First-principles data

With PBEsol, we obtain for K6AsBi in P-6m2 an enthalpy of formation of -0.34 eV/atom.
Calculations on Nb3Ni2 in P63/mmc with HSE06 yield a mean atomic volume of 16.2 A^3/atom.
Calculations on ordered Cd0.125Hg0.125Zn0.75Te in Cm with r2SCAN yield an a-axis lattice constant of 30.01 Å, a cell length b of 4.386 Å, a c lattice constant of 7.587 Å, a crystal density of 5.932 g/cc, a nearest-neighbor distance averaged over all atoms of 2.671 Å and a cell angle beta (conventional cell) of 104.6 °.
Calculations on HfNb6C2N5 in Imm2 (under 4 GPa pressure) with PET-MAD-S 1.6 (machine-learned potential) yield a mean atomic volume of 11.0 A^3/atom.
Calculations on Se in C2221 (-3% uniaxial strain along [010]) with HSE12 yield an average electron effective mass of 0.75 mₑ.
Calculations on germanium(IV) sulfide in I-42d (+1% equibiaxial strain in (100)) with r2SCAN yield a strain-induced change in total energy of 0.936 meV atom⁻¹ and an average in-plane stress (σxx + σyy)/2 (tensile > 0) of 0.597 GPa.
Calculations on Ge3Sn4 in P-3m1 with r2SCAN yield a mean atomic volume of 24.7 A^3/atom.
With r2SCAN, we obtain for lithium tetraselenophosphate in I-42m an average electron effective mass of 1.07 mₑ.
With HSE06, we obtain for InB3P3As in Cm (under 6 GPa pressure) (remark: doubtful) a theoretical bandgap energy of 0.43 eV.
With r2SCAN+D4, we obtain for beta-As2Te3 in R-3m (+0.75% biaxial strain in the (0001) plane) a strain-induced change in total energy of 0.896 meV atom⁻¹ and an average in-plane stress (σxx + σyy)/2 (tensile > 0) of 0.679 GPa.
With HSEsol, we obtain for magnesium gallate in Cmce a theoretical Eg^dir of 3.684 eV.
With PBEsol, we obtain for Li3Y3Pd2PtSi3 in Imm2 an enthalpy of formation of -0.78 eV/atom.
With LAK, we obtain for Mn2NiSn in P4/mmm a net magnetization of 2.01 Bohr magnetons per atom. Measurements on Mn2NiSn (alloy, Fm-3m) find a saturation moment per atom of 0.7 μB (3 K, SQUID M(H) extrapolated from 7 T to zero field).
Calculations on C14H8Fe2N6O4S4 in P-1 (under 2 GPa pressure) with DD-RSH-CAM yield a highest spin moment of any atom of 3.716 μ_B.
With r2SCAN, we obtain for ordered Sn0.375Ge0.25Si0.375 in P3m1 an electronic DOS in a window of about ±0.2 eV centered on the Fermi energy of 0.147 states/eV per atom.
With r2SCAN, we obtain for PdAg2Se in Cmcm (-1.5% biaxial strain in the (001) plane) an electronic DOS in a window of about ±0.2 eV centered on the Fermi energy of 0.118 states/eV per atom, a strain-induced change in total energy of 2.848 meV atom⁻¹ and an average in-plane stress (σxx + σyy)/2 (tensile > 0) of -1.645 GPa.
Calculations on epsilon-Bi2O3 in Pccn with TM yield an optical absorption threshold at 10 per micron of 3.168 eV, a reflectivity at 589 nm of 20.27 %, a refractive index n (λ = 589 nm) of 2.638, an absorption index k at 589 nm of 0.000, a refractive index n (λ = 193 nm) of 2.032 and an absorption index k at 193 nm of 1.743. In experiments on Bi2O3 (P21/c), the refractive index is 2.45 (at 589 nm).
With r2SCAN, we obtain for Ni2AuZn in P4/mmm a polycrystalline longitudinal sound velocity of 4.669 km s⁻¹, a speed of sound (shear waves, polycrystal) of 2.345 km s⁻¹ and a Debye temperature from elastic constants of 334.4 K.
With LDA, we obtain for SrCoHgGa2 in P4/mmm an enthalpy of formation of -0.36 eV/atom.
Calculations on TaTiW4 in C2/m with r2SCAN yield an avg. NN distance at the Ti site (8 neighbors) of 2.793 Å.
With MACE-MPA-0 (machine-learned potential), we obtain for ScHfP2 in R-3m a single-crystal elastic constant C44 of 105.1 GPa, a polycrystalline Poisson's ratio ν (Hill average) of 0.206, a polycrystalline longitudinal sound velocity of 5.807 km s⁻¹, a speed of sound (shear waves, polycrystal) of 3.534 km s⁻¹ and a Debye temperature from elastic constants of 443.8 K.
Calculations on Ca3GeO5 in P-43m with vdW-DF2 yield an average electron effective mass of 0.42 mₑ.
Calculations on Hf4N3 in R-3m (+3% equibiaxial strain in (0001)) with r2SCAN yield a mean atomic volume of 13.7 A^3/atom.
With PET-OMat-S (machine-learned potential), we obtain for In2GeTe in I-42d a mean atomic volume of 34.2 A^3/atom.